Formula; Symmetry; experiment; Functional; Formation energy [eV per atom]
In(OH)2F; P21; -; HSE06+D3; -1.56
As2Te; P-3m1; -; r²SCAN+rVV10; 0.05
Ga24NbB7N32; P1; -; HSE06; -0.51
Cs2Ni33Ge15; P4/mmm; -; r²SCAN+rVV10; -0.21
AgMg26Se26At; R3m; -; HSEsol; -1.35
MgZrNb2Al3; P-6m2; -; r2SCAN; -0.33
MgZnTe2; Pna21; -; r2SCAN; -0.80
chalcopyrite magnesium germanium diphosphide; -; -; r²SCAN+rVV10; -0.39
B7AsP6; P3m1; -; r2SCAN; -0.41
ThMg2Ni9; R-3m; -; r2SCAN; -0.26
Rb2TlAs2Cl9; P-3m1; -; r²SCAN+rVV10; -1.38
Ti4Bi3O2; P4/mmm; -; r2SCAN; -1.26
In3GaS6; I41/amd; -; r²SCAN+rVV10; -0.77
Cs4NiPtAs4; Pnnm; -; r2SCAN; -0.60
CuPt3O4; Pm-3n; -; r2SCAN; -0.44
Ca3Zn3W2O12; Ia-3d; -; r2SCAN; -2.54
HfTaIr6; Fm-3m; -; r2SCAN; -0.81
dilead trioxide (Pb2O3); R3c; Pb2O3 (P21/c): formation enthalpy = -491.7 kJ/mol (298 K); HSE06; -0.82
HfAu7; Fm-3m; -; r2SCAN; -0.07
Mg2HgAs2; Ibca; -; r²SCANh; -0.46
SrCuScS3; Cmcm; -; HSE06; -1.81
gallium sesquisulfide (Ga2S3); I41md; Ga2S3 (Cc): formation enthalpy = -516 kJ/mol (298 K, thermochemical tables); r2SCAN; -0.79
gamma-P3N5; Imm2; P3N5 (phase not stated): formation enthalpy = -71.4 kcal/mol (relative to white phosphorus); r2SCAN; -0.33
Cu2MoO5; C2/m; -; HSE06; -1.32